Computed values

crystal	space group	system	method	remark	result	expt.
sodium cobalt nickel fluoride Na₂CoNiF₆	C2, No. 5	-	PBE+U	-	volume 13.2 Å³ per atom	-
Na3Ni3CrO8	R-3m	-	PBE+U	-	net magnetic moment 0.33 μB per atom	-
magnesium scandium germanide MgScGe₂	Amm2, No. 38	-	PBEsol	-	volume 18.9 Å³ per atom	-
W6Ir5Pt	Pmm2	at 10 GPa	PET-OMat-S (machine-learned potential)	-	volume 14.8 Å³ per atom	-
Pt3Hg	Pm-3m	-0.8% biaxial strain in the (111) plane	LDA	without LO-TO splitting	highest zone-center phonon frequency 191 cm⁻¹	-
ordered HfSSe₀.₅Te₀.₅	P3m1, No. 156	-	LDA	doubtful: it includes the strain energy of another functional's geometry	formation energy -1.37 eV per atom	-
ScGe₂SbTe₅	P3m1, No. 156	(0001) in-plane biaxial strain of -2.4%	B3LYP	doubtful: the step to a band edge, which was taken from another method's bands, may not hold here	calculated band gap 1.13 eV	-
Ga₆AlP₃As₄	R3m, No. 160	-	GFN1-xTB (tight binding)	-	lowest optical phonon at the zone centre (negative if imaginary) 31.13 cm⁻¹	-
trigonal tellurium	P3₁21, No. 152	(0001) in-plane biaxial strain of +1%	PBE	-	energy relative to the unstrained cell 0.425 meV/atom; mean in-plane stress, positive in tension 0.213 GPa	-
WMoS4	P-6m2	-	GW (G₀W₀@PBE)	-	calculated band gap 1.15 eV	WMoS4 (alloy, P63/mmc): band gap = 1.4 eV (photoluminescence at ambient conditions)
Re₂VS₄Se₂	-	2D sheet	r2SCAN	doubtful: it includes the strain energy of another functional's geometry	formation energy -0.62 eV per atom	-
SrPdGa3	Cmcm	-	MS2	-	density of states within about 0.2 eV of the Fermi level 0.302 states/eV per atom	-
intermetallic NiFe	Pm3̄m, No. 221	-	PBEsol	-	volume 11.1 Å³ per atom	NiFe (P4/mmm): volume = 11.49 Å³/atom (diffraction)
ordered GaP₀.₂As₀.₄Sb₀.₄	R3m, No. 160	-	PBE	-	lowest optical phonon at the zone centre (negative if imaginary) 17.33 cm⁻¹	-
intermetallic Fe₆PtNi	P4/mmm, No. 123	-	rSCAN	-	net magnetic moment 2.34 μB per atom	-
sodium cesium scandium fluoride Na₂CsScF₆	I4/m, No. 87	-	r2SCAN	-	mean electron effective mass 0.60 electron masses	-